Computed values

According to DFT (r2SCAN), Ca2GaO6Ta (C2/m, no. 12) has a stiffness coefficient c11 of 316 GPa, a stiffness coefficient c12 of 105 GPa, a stiffness coefficient c13 of 132 GPa, a stiffness coefficient c22 of 319 GPa, a stiffness coefficient c23 of 119 GPa and a stiffness coefficient c33 of 339 GPa.
According to r2SCAN+rVV10, MnPd3Te8 (C2/m, no. 12) has a 3d orbital population per Mn atom (occupied states) of 5.5, a mean energy of the filled manganese 3d states measured from the Fermi level of -3.41 eV, a 4d orbital population per Pd atom (occupied states) of 9.1, a mean energy of the filled palladium 4d states measured from the Fermi level of -3.84 eV, a 5s orbital population per Te atom (occupied states) of 1.9 and a mean energy of the filled tellurium 5s states measured from the Fermi level of -11.65 eV.
At the DFT (r2SCAN) level, AlInO6Sr3 (R-3c, no. 167) shows a m*_DOS (electrons) of 0.41 mₑ, a NC (300 K) of 6.6e+18 cm^-3, an energy separation between the two lowest conduction bands of 1.48 eV, a hole mass of 5.0 mₑ, a DOS effective mass m*_DOS (holes) of 15 mₑ and a valence-band effective DOS at 300 K of 1.4e+21 cm^-3.
According to DFT (r2SCAN), La2IrPtZn4 (Amm2) has a R(450 nm) of 51 %, a R(550 nm) of 52 %, a R(633 nm) of 51 % and a R(650 nm) of 52 %.
According to DFT (r2SCAN), Fe12P7Sm2 (P-6, no. 174) has a largest sphere-integrated spin magnetic moment (4f moments omitted) of 2.86 Bohr magnetons.
According to DFT (r2SCAN), MgS2Zn (Pmn21, no. 31) has a me*[100] of 0.23 mₑ, an electron effective mass along c of 0.26 mₑ and an effective mass of electrons along the crystallographic b axis of 0.28 mₑ.
According to DFT (r2SCAN), Ag4Cu (P4/nmm, no. 129) has a R(450 nm) of 74 %, a R(550 nm) of 89 %, a R(633 nm) of 94 % and a R(650 nm) of 94 %.
At the DFT (r2SCAN) level, GeRu3Y2 (R-3m, no. 166) shows a small-sphere absorption in water over the 400–700 nm range of 16 μm²/μm³ and a small-sphere absorption in water over the 700–1350 nm range of 3.8 μm²/μm³.
According to r2SCAN+rVV10, Cu2P2RbS6 (P-1, no. 2) has an atomic volume of 24.6 Å^3/atom.
In the lab, AsCd4Cu7 (Pnnm) shows a volume of 14.93 Å³/atom (293 K, diffraction). According to DFT (r2SCAN), AsCd4Cu7 (Pnnm, no. 58) has an atomic volume of 14.8 Å^3/atom.
According to hybrid DFT (HSE06), AgHg2PO4 (Pbam) has a computed bandgap energy of 2.35 eV.
According to DFT (r2SCAN), Ge4Ni4Sr (I4/m, no. 87) has a 3d orbital population per Ni atom (occupied states) of 9.0, a mean energy of the filled nickel 3d states measured from the Fermi level of -2.43 eV, a 4s orbital population per Ge atom (occupied states) of 1.5, a mean energy of the filled germanium 4s states measured from the Fermi level of -9.41 eV, a 4p orbital population per Ge atom (occupied states) of 3.0 and a mean energy of the filled germanium 4p states measured from the Fermi level of -4.17 eV.